crystal, symmetry, case, functional, remark, net magnetization [μB per atom], observed
CuNi₂, P3̄m1, +0.75% biaxial strain in the (0001) plane, LDA (VWN), -, 0.29, -
WMoZr₂Pt₂S₁₂, C2, -, DFT-HSE06, -, 0.11, -
MnB₂ (manganese diboride), P6/mmm, on the lattice of NbB2, r2SCAN+SOC, -, 1.14, "unstrained MnB2 (AlB2 type, P6/mmm): saturation moment per atom 0.0833 μB (bulk magnetic measurements)"
Fe2CoNi4, Imm2, -, HSE12s, -, 1.68, -
VNb₂ZrN₄, P2/m, spins ferromagnetic, DFT-PBEsol, -, 0.08, -
VNbSSe₃, P3m1, -, r2SCAN+rVV10, -, 0.21, -
ZnRuMnMo, F4̄3m, on the lattice of MoMnFeZn, rVV10, -, 0.18, -
CrTiZr₄N₆, C2/m, -, DFT-PBEsol, -, 0.07, -
Ga₂Co₂Se₅, P3̄m1, -, rVV10+SOC, -, 0.22, -
IrCo5, P-62m, +3.6% shear strain between [1-100] and [0001], DFT-HSE06, doubtful: the cell isn't fully relaxed, 1.81, -
CoFe₃Ir₄Sr₈, R3m, -, DFT (LDA), -, 0.58, -
Gd₂Zr₂O₇ (gadolinium zirconate), C2/m, -, DFT-PBEsol, -, 1.27, -
Fe₃ScSr₂O₉, P3̄m1, -, DFT-PBEsol, -, 0.62, -
IrPtNiGa, P4/nmm, -, PBEsol+SOC, -, 0.18, -
C₄H₁₂I₂CuN₂₀, P4nc, -, HISS, -, 0.03, -
MnSb₄, Fmmm, -, DFT-r2SCAN, -, 0.00, -
Co₂Pt₃Mo₃, Pmm2, -, rMS-RPBEl, -, 0.41, -
VNb₃S₈, P6̄m2, -, rVV10, -, 0.15, -
Pt₃Ni, P4/mmm, -, DFT (LDA), not the ground state, 0.20, -
perovskite-type Mn₄C, -, +1.2% uniaxial strain along [001], DFT-r2SCAN, -, 2.48, -
Mo₇Mn, P4/mmm, +0.8% biaxial strain in the (100) plane, DFT (LDA), -, 0.06, -
Pd₉MoTa₂, P4/mmm, -, DFT-PBEsol, doubtful, 0.32, -
Al₂PtCo, P2₁, -, optB86b-vdW, -, 0.13, -
GaMgCr₄, P4/nmm, on the lattice of Cr4AlGa, DFT-r2SCAN, doubtful, 0.03, -
CuUAs₂, P4/nmm, +1.5% biaxial strain in the (001) plane, DFT-r2SCAN, -, 0.60, "CuUAs2 (P4/nmm): net moment 0.318 μB/atom (by magnetic measurements, on a single crystal)"
Co₆RhRu₃, P3m1, "+4.5% uniaxial strain along [1-100], other dimensions held", HSEsol, -, 1.53, -
PtAg₂Ti, P4/mmm, -, PBEsol+SOC, -, 0.25, -
NiTa₃, Pm3̄n, on the lattice of Ta3Ru, DFT-PBEsol, -, 0.00, -
AuNi₂, P3̄m1, -, r2SCAN+SOC, -, 0.46, -
K2Pd2CoS4, Fmmm, spins ferromagnetic, OFR2, -, 0.11, -
CrMgF₅, C2/c, -, HSEsol, -, 0.43, -
Al₆NiRhCo₄, Imm2, "+1% uniaxial strain along [001], other dimensions held", DFT-r2SCAN, -, 0.19, -